When Ca3HfO9Sc2 (P-3m1, #164) (in the Ba3Sc2HfO9 lattice) is calculated with r2SCAN meta-GGA, the density of states within about 0.4 eV of the Fermi level is 0.723 states/eV per atom.
We ran HISS on As2BaCrCu (I-4m2, #119) (up-up-down spin configuration) and found that its density of states within about 0.4 eV of the Fermi level is 0.255 states/eV per atom, its spin polarisation near the Fermi level is 26.51 % and its largest spin moment on one atom is 3.478 μB.
When C8Ge7Si (R3m, #160) (pressure: 1.5 GPa) is calculated with rev-vdW-DF2, the density of states within about 0.4 eV of the Fermi level is 0.161 states/eV per atom.
We ran DFT (PBEsol) on GeSi2Ti5 (I4/mcm, #140) and found that its density of states within about 0.4 eV of the Fermi level is 1.001 states/eV per atom.
We ran r2SCAN meta-GGA on O8Pb3SrV2 (Amm2, #38) and found that its density of states within about 0.4 eV of the Fermi level is 0.241 states/eV per atom, its spin polarisation near the Fermi level is 97.52 % and its largest spin moment on one atom is 1.088 μB.
We ran DFT (PBEsol) on Fe3Ni12Pt (P4/mmm, #123) and found that its density of states within about 0.4 eV of the Fermi level is 1.011 states/eV per atom, its spin polarisation near the Fermi level is -50.50 %, its shear modulus (Hill average) is 106.1 GPa, its Young's modulus (Hill average) is 275.7 GPa, its elastic constant C11 is 316.9 GPa and its elastic constant C12 is 186.6 GPa.
We ran r²SCAN+rVV10 on HfSe2Te6Zr3 (P2/m, #10) (biaxially strained by -2.4% in the (010) plane) and found that its density of states within about 0.4 eV of the Fermi level is 0.217 states/eV per atom, its energy relative to the unstrained cell is 7.434 meV/atom and its mean in-plane stress, positive in tension is -1.660 GPa.
We ran r2SCAN meta-GGA on WPd3 (Pm-3m) and found that its density of states within about 0.4 eV of the Fermi level is 1.355 states/eV per atom.
We ran r2SCAN meta-GGA on Ag9Al5Si (R3, #146) and found that its density of states within about 0.4 eV of the Fermi level is 0.215 states/eV per atom.
We ran DFT (PBEsol) on SSb5Y6 (C2/m, #12) and found that its density of states within about 0.4 eV of the Fermi level is 0.217 states/eV per atom.
We ran PBEsol+SOC on As3Hg3Pb2Sb3Sn (Cm, #8) and found that its density of states within about 0.4 eV of the Fermi level is 0.188 states/eV per atom.
We ran SCAN on Ge4NiPt (P21212, #18) and found that its density of states within about 0.4 eV of the Fermi level is 0.372 states/eV per atom.
We ran DFT (PBEsol) on Sn4Si3 (R3m) (-1% biaxial strain in the (0001) plane) and found that its density of states within about 0.4 eV of the Fermi level is 0.150 states/eV per atom, its energy relative to the unstrained cell is 1.875 meV/atom and its mean in-plane stress, positive in tension is -1.158 GPa.
When Ba3Bi2O9Sc (P-3m1, #164) is calculated with r2SCAN meta-GGA, the density of states within about 0.4 eV of the Fermi level is 0.100 states/eV per atom.
When spinel O4Ti2Zn is calculated with SOGGA, the density of states within about 0.4 eV of the Fermi level is 0.555 states/eV per atom.
When NbSSe7W3 (P3m1, #156) (pressure: 4.5 GPa) is calculated with HSE12s, the density of states within about 0.4 eV of the Fermi level is 0.181 states/eV per atom.
We ran r2SCAN meta-GGA on Ga3U (P4/mmm, #123) (remark: not the ground state) and found that its density of states within about 0.4 eV of the Fermi level is 0.637 states/eV per atom, its highest zone-centre vibration of the computed cell is 182.7 cm⁻¹ and its largest spin moment on one atom is 2.228 μB. When Ga3U (Pm-3m) is measured, the ordered moment is 0.9 μB (for U, magnetically ordered state).
We ran WC on Hf3Co6B3Si2Ge (Fmm2) and found that its density of states within about 0.4 eV of the Fermi level is 0.528 states/eV per atom.
When Nb3S4Se4Ti (P3m1, #156) (pressure: 6 GPa) is calculated with r²SCAN+D3(BJ)-ATM, the density of states within about 0.4 eV of the Fermi level is 0.368 states/eV per atom, the spin polarisation near the Fermi level is -30.43 % and the largest spin moment on one atom is 0.503 μB.
We ran r2SCAN meta-GGA on Co3FeMnNi2Pd (P-1, #2) and found that its density of states within about 0.4 eV of the Fermi level is 0.657 states/eV per atom, its spin polarisation near the Fermi level is -56.68 % and its largest spin moment on one atom is 3.662 μB.
When Cu7W6 (R-3m, #166) (+3% axial strain in the [1-100] direction) is calculated with optB88-vdW, the density of states within about 0.4 eV of the Fermi level is 0.695 states/eV per atom.
When Pd7Ge2Si2 (P3m1) is calculated with vdW-DF-C09, the density of states within about 0.4 eV of the Fermi level is 0.322 states/eV per atom.
We ran vdW-DF-cx on FeInO4 (P21/c, #14) (in the RuInO4 lattice) and found that its density of states within about 0.4 eV of the Fermi level is 0.344 states/eV per atom, its spin polarisation near the Fermi level is -13.94 % and its largest spin moment on one atom is 2.286 μB.
When lanthanum ferrite (LaFeO3) (R-3c, #167) (parallel spins) is calculated with DFT (PBEsol), the density of states within about 0.4 eV of the Fermi level is 0.551 states/eV per atom, the spin polarisation near the Fermi level is -63.32 % and the largest spin moment on one atom is 2.359 μB. Measurements on LaFeO3 (orthorhombic perovskite, Pnma) find an ordered moment of 3.9 μB (for Fe).
We ran HSE06+D3(BJ) on SSe7Sn2Ta2 (P3m1, #156) (biaxially strained by -1.6% in the (0001) plane) and found that its density of states within about 0.4 eV of the Fermi level is 0.248 states/eV per atom.
When Al2AsGaIn3N5 (Cm, #8) (-0.5% axial strain in the [010] direction) is calculated with MVS, the density of states within about 0.4 eV of the Fermi level is 0.068 states/eV per atom.
When Hf3NbO8 (P-4m2, #115) is calculated with DFT (PBEsol), the density of states within about 0.4 eV of the Fermi level is 0.297 states/eV per atom.
We ran rev-vdW-DF2 on Sn5SSe5Te4 (P3m1) and found that its density of states within about 0.4 eV of the Fermi level is 0.390 states/eV per atom.
When TiWS2Se2 (P-3m1) (+0.5% biaxial strain in the (0001) plane) is calculated with r²SCAN+D3(BJ), the density of states within about 0.4 eV of the Fermi level is 0.255 states/eV per atom, the energy relative to the unstrained cell is 0.727 meV/atom and the mean in-plane stress, positive in tension is 1.157 GPa.
When MgNi2O4 (I41/a, #88) (collinear AFM, moments changing sign from one (001) plane to the next) is calculated with DFT (PBEsol), the density of states within about 0.4 eV of the Fermi level is 0.399 states/eV per atom, the largest spin moment on one atom is 0.719 μB and the energy relative to the ferromagnetic start is 14.99 meV per Ni atom.
When Hg5S3Se2SnTe (Cm, #8) is calculated with DFT (PBEsol), the density of states within about 0.4 eV of the Fermi level is 0.218 states/eV per atom.
When CoNi7Pd3Pt (Pmm2, #25) (in the Fe3CoPtNi7 lattice) is calculated with DFT (PBEsol), the density of states within about 0.4 eV of the Fermi level is 1.331 states/eV per atom, the spin polarisation near the Fermi level is -57.21 % and the largest spin moment on one atom is 1.803 μB.